GaSb (gallium(III) antimonide) by r2SCAN meta-GGA => volume 28.8 Å3/atom
B-type Sc2O3 (space group C2/m) by rigid-ion Morse (force field) => volume 11.6 Å3/atom [experiment: Sc2O3 (Ia-3): volume 11.80 Å³/atom (diffraction)]
orthorhombic SnGeTi2O8 (space group No. 47) by GGA-PBEsol => volume 10.6 Å3/atom
monoclinic Cd2Bi2O4BrCl (space group No. 6) by PBE+D3 => volume 20.5 Å3/atom
monoclinic La3Ag3AuSn4 (space group No. 8) by PET-MAD-S 1.6 (machine-learned potential) => volume 25.3 Å3/atom
Ti2Co3Al3 (space group R3m) by PET-OMat-S (machine-learned potential) => volume 14.3 Å3/atom
monoclinic Mg2SnSiN4 (space group No. 6) by r2SCAN meta-GGA => volume 12.4 Å3/atom
FeSi-type RuGe by PET-MAD-S 1.6+D3(BJ) (machine-learned potential) => volume 14.2 Å3/atom
cubic ordered Sn0.125Si0.875C (space group No. 216) by GGA-PBE => volume 11.1 Å3/atom
orthorhombic ZrPtGe2 (space group No. 31) by PET-OMat-S (machine-learned potential) => volume 18.1 Å3/atom
monoclinic Ta7NbC2N2 (space group No. 6) by PET-OMat-S (machine-learned potential) => volume 13.8 Å3/atom
rhombohedral Ti2AlGaO6 (space group No. 146) by GGA-PBEsol => volume 9.8 Å3/atom
monoclinic In2AlPAs2 (space group No. 8) by GGA-PBE => volume 26.3 Å3/atom
hexagonal Ni2HgPb (space group No. 187) by GGA-PBE => volume 18.5 Å3/atom
Ni3Sn2Sb2 (space group C2/m) by PET-OMat-S (machine-learned potential) => volume 18.4 Å3/atom
orthorhombic Y2HfO5 (space group No. 63) by SevenNet-0 (machine-learned potential) => volume 15.8 Å3/atom